* rhombohedral boron nitride, -2% axial strain in the [11-20] direction: rev-vdW-DF2 (remark: without LO-TO splitting) top optical phonon 1404 cm⁻¹ [measured: unstrained BN (rhombohedral, ABC stacking, R3m): highest zone-centre phonon = 1366 cm⁻¹ (powder, Raman spectroscopy)]
* rhombohedral Ti2CO [No. 160]: PBEsol energy of formation -1.84 eV per atom
* cubic Li2PdGa [No. 216]: PBEsol resistivity at 300 K 8.4 μΩ cm
* orthorhombic ordered HgSe0.5Te0.5 [No. 26]: HSE06 theoretical band gap 0.00 eV
* orthorhombic Zr4PbGe [No. 74]: GAM energy of formation -0.20 eV per atom
* orthorhombic Al6As5Sb [No. 21], external pressure of 3 GPa: PBEsol (remark: without LO-TO splitting) top optical phonon 389 cm⁻¹
* tetragonal CsLiCdS2 [No. 119]: PBEsol bulk modulus 28 GPa
* hexagonal Au3Ni [No. 194]: r2SCAN density 17.05 g/cm³, mean distance to the nearest neighbour 2.766 Å, lattice constant a 5.613 Å, lattice constant c 4.638 Å, mean distance from the Ni site to its 12 nearest neighbours 2.809 Å
* NbWMo4 [Cmmm]: PBEsol (remark: without LO-TO splitting) top optical phonon 271 cm⁻¹
* Ti2AgCu [P4mm]: HSE06 density of states within about 0.4 eV of the Fermi level 0.444 states/eV per atom
* monoclinic YNaS2 [No. 10]: PBEsol mean electronic relative permittivity 5.169, long-wavelength refractive index (mean over directions) 2.273
* rhombohedral Cu2GeCl6 [No. 148]: PET-OMat-S+D3(BJ) (machine-learned potential) volume 21.2 Å³ per atom
* tetragonal TaIr5Al4 [No. 123]: PBEsol density of states within about 0.2 eV of the Fermi level 0.192 states/eV per atom, shear modulus (Hill average) 140.5 GPa, Young's modulus (Hill average) 357.1 GPa, elastic constant C11 457.0 GPa, elastic constant C12 150.1 GPa, elastic constant C13 180.1 GPa
* tetragonal TiGeO4 [No. 119]: PBEsol theoretical band gap 2.51 eV
* Ti3PtS4Se2Te2 [P1]: PET-OMat-S+D3(BJ) (machine-learned potential) volume 20.5 Å³ per atom
* monoclinic Na2TeBr3Cl3 [No. 8]: MACE-MPA-0 (machine-learned potential) energy of formation -1.15 eV per atom
* monoclinic ordered InSe0.25S0.75 [No. 8]: SCAN+rVV10 (remark: doubtful: the cell isn't fully relaxed) theoretical band gap 0.99 eV
* beta′-molybdenum trioxide, [010], [001] shear strain component = +2.25%: PBEsol (remark: without LO-TO splitting) top optical phonon 1018 cm⁻¹ [measured: unstrained MoO3 (alpha, orthorhombic layered, Pnma): highest zone-centre phonon = 992 cm⁻¹ (300 K, micro-Raman)]
* tetragonal Fe2CuAl3 [No. 123]: PET-OMat-S (machine-learned potential) bulk modulus 147 GPa
* monoclinic LiVF6 [No. 12], +2.4% axial strain in the [001] direction: Hartree-Fock theoretical smallest direct gap 14.88 eV
* tetragonal Au2NiGa [No. 123], in the unit cell of Ir2NiGa: HSE06 (remark: without LO-TO splitting) top optical phonon 270 cm⁻¹
* MoPt2Ni [P4/mmm]: SevenNet-l3i5 (machine-learned potential) volume 14.4 Å³ per atom
* BaLa2Ru [R3m]: MACE-MPA-0 (machine-learned potential) bulk modulus 21 GPa
* tetragonal NaClF [No. 139]: PBEsol lowest optical phonon at the zone centre (negative if imaginary) 65.70 cm⁻¹, mean electronic relative permittivity 2.640, long-wavelength refractive index (mean over directions) 1.625, birefringence (extraordinary less ordinary index) 0.412
* Rb2Li2GeO4 [C2/m], on the lattice of Rb2Li2PbO4: HSE06 theoretical band gap 3.40 eV
* cubic ZrRh3B [No. 221]: LDA theoretical band gap 0.00 eV
* tetragonal Nb2MoNi [No. 123]: MACE-MPA-0 (machine-learned potential) bulk modulus 187 GPa
* tetragonal TiVRu2Si4 [No. 123]: LDA (VWN) theoretical band gap 0.00 eV
* Ti2Pt2InSb [I-42d]: vdW-DF3-opt2 hole mass (harmonic mean over directions) 0.787 m_e
* Ti4GaGe [P4/mmm], on the lattice of V4GaGe: r2SCAN mean distance to the nearest neighbour 2.596 Å, mean distance from the Ti site to its 14 nearest neighbours 2.788 Å
* orthorhombic Sr3SiO [No. 74]: r2SCAN mean electron mass 0.13 electron masses
* rhombohedral lithium zirconium chloride [No. 148]: optB88-vdW hole mass (harmonic mean over directions) 1.266 m_e